According to WC, substitutional Ge on the Sb site (Ge(Sb)) in LiZnSb (space group Pmmn, No. 59) (under +0.5% of biaxial strain in the (100) plane, 25% Ge) has a D(E) averaged from about 0.4 eV below to about 0.4 eV above E_F of 0.210 states/eV per atom.
At the DFT-r2SCAN level, a neutral B vacancy (V(B)) in InBP2 (space group R3m, No. 160) (28-atom cell, from the pure elements) shows a defect formation energy of -0.79 eV.
At the PBE+D3(BJ) level, ordered In0.5Ga0.5S0.25Se0.75 (space group P3m1, No. 156) shows a unit cell dimension a of 3.852 angstrom and a c-axis lattice parameter of 16.17 angstrom.
According to DFT (LDA), graphite (C) (space group P63/mmc) has a volume per atom of 8.6 Å³ per atom. Experiment gives it a volume of 8.82 Å³/atom (diffraction).
At the DFT-r2SCAN level, a neutral Hf vacancy (V(Hf)) in Ti2HfCN2 (space group Imm2, No. 44) (30-atom cell, from the pure elements) shows a defect formation energy of 4.74 eV.
At the DFT-PBE level, NiPb3P4 (space group I-42m) (remark: without LO-TO splitting) shows a highest Γ-point phonon frequency of 326 cm⁻¹.
At the PET-OMat-S+D3(BJ) (machine-learned potential) level, Sn3SSe5 (space group P31m, No. 157) shows a heat of formation of -0.41 eV per atom.
At the DFT (LDA) level, a sheet of In3GaSe3S (space group Pm) (2 layers) shows an IP of 5.74 eV.
According to PBE+D3(BJ), LiSbSe2 (space group P4/nmm) has a lowest optical-branch frequency at the BZ center (negative for an imaginary mode) of 10.02 cm⁻¹.
At the HSEsol level, a sheet of HfSeS shows a conduction band minimum below the vacuum level of 4.90 eV.
According to DFT-PBE, the (001) surface plane of Sr2CuO4 (space group I4/mmm, No. 139) (6.0 Å film) has a work function φ of 3.64 eV.
At the SevenNet-l3i5+D3(BJ) (machine-learned potential) level, ordered Cd0.25Hg0.75Te (space group P-43m, No. 215) shows a highest zone-center phonon frequency of the computed cell of 145.1 cm⁻¹ and an excess enthalpy over a mechanical mixture of F-43m HgTe and F-43m CdTe of 2.429 meV/atom.
At the DFT-PBEsol level, the (11-20) surface plane of Ge3C (space group R3m, No. 160) (3.7 Å film) shows an IP of 4.64 eV.
According to DFT (LDA), the (111) surface plane of L12 MnNi3 (8.1 Å film) (remark: doubtful: it includes the strain energy of another functional's geometry) has a γ_surf of 2.70 J/m2.
According to DFT-PBE, the (100) surface plane of WGeSi (space group C2/m, No. 12) (12.4 Å film) has a work function φ of 4.61 eV.
At the DFT-r2SCAN level, a (11-20) film of MnSb (about 8 Å thick, with Ti for the outermost Mn) shows a net magnetization of 1.19 Bohr magnetons per atom.
According to DFT (LDA), the (010) surface plane of BaSrCuO3 (space group Imm2, No. 44) (8.0 Å film) has a γ_surf of 0.91 J/m2.
At the DFT-PBEsol level, the (110) surface plane of HfTi2N2O (space group I4mm, No. 107) (4.3 Å film) shows a D(E) averaged from about 0.2 eV below to about 0.2 eV above E_F of 0.508 states/eV per atom.
According to PBE+D3(BJ), ordered PtSSe0.5Te0.5 (space group Pm, No. 6) has a heat of formation of -0.40 eV per atom.
At the DFT-HSE06 level, a sheet of 2H-SnS2 (4 layers) shows a calculated band gap E_g of 2.23 eV. When SnS2 (P-3m1) is measured, the band gap is 2.27 eV (monolayer).
According to PBE+D3(BJ), a neutral Si-on-Ge antisite (Si(Ge)) in ordered Ge1.5Si1.5N4 (space group P-6, No. 174) (28-atom cell, from the pure elements) (remark: doubtful: it includes the strain energy of another functional's geometry) has a defect formation energy of -2.87 eV.
At the PET-OMat-S (machine-learned potential) level, substitutional N on the C site (N(C)) (next to 6 Ta) in HfTa3C4 (space group Pm-3m, No. 221) (1 in 16) shows a substitutional energy of -0.89 eV.
According to WC, the (11-20) surface of GaAlN2 (space group R3m) (7.9 Å film) has an IP of 5.65 eV.
At the DFT-r2SCAN level, TiZrSi4 (space group Pm) shows a crystallographic density D_x of 4.494 g/cm3, a mean distance to the closest neighbouring atom of 2.530 angstrom and an average distance from Zr to its 10 nearest neighbors of 2.807 angstrom.
At the DFT-PBEsol level, VFe2Co (space group P4/mmm, No. 123) (remark: doubtful) shows a unit cell dimension a of 2.863 angstrom, a c-axis lattice parameter of 5.438 angstrom, a crystallographic density D_x of 8.253 g/cm3, a mean distance to the closest neighbouring atom of 2.437 angstrom and a minimum nearest-neighbour distance of 2.436 angstrom.
According to DFT-PBEsol, the (001) surface plane of AuCu2Sn (space group Cmcm, No. 63) (4.4 Å film) has a work function φ of 4.56 eV.
According to PBE0@PBE, the (11-20) surface plane of LaYO3 (space group P3m1, No. 156) (7.6 Å film) has a calculated band gap E_g of 4.99 eV.
At the DFT-r2SCAN level, the neutral vacancy (V(In)) in In (space group R-3m, No. 166) (27-atom cell, from the pure elements) (remark: doubtful) shows a defect formation energy of 0.35 eV. Experimentally, In (I4/mmm) has a vacancy formation energy of 0.59 eV (monovacancy, trapping model analysis, positron annihilation).
At the DFT-PBEsol level, the (010) surface of Sc2In2AlN5 (space group Imm2) (6.8 Å film) shows a conduction band minimum below the vacuum level of 3.24 eV.
According to DFT-PBEsol, MgZr2O5 (space group Cmcm, No. 63) (remark: without LO-TO splitting) has a highest Γ-point phonon frequency of 719 cm⁻¹.
At the PET-OMAD-S (machine-learned potential) level, substitutional Au on the Pt site (Au(Pt)) in NiAs-type PtSb (1 in 16) shows a substitutional energy of 0.82 eV.
At the DFT-PBE level, the (110) surface plane of Nb (14.0 Å film) shows a γ_surf of 2.09 J/m2. When Nb (Im-3m) is measured, the mean surface energy is 2.21 J/m² (at melting point, in vacuum, zero creep).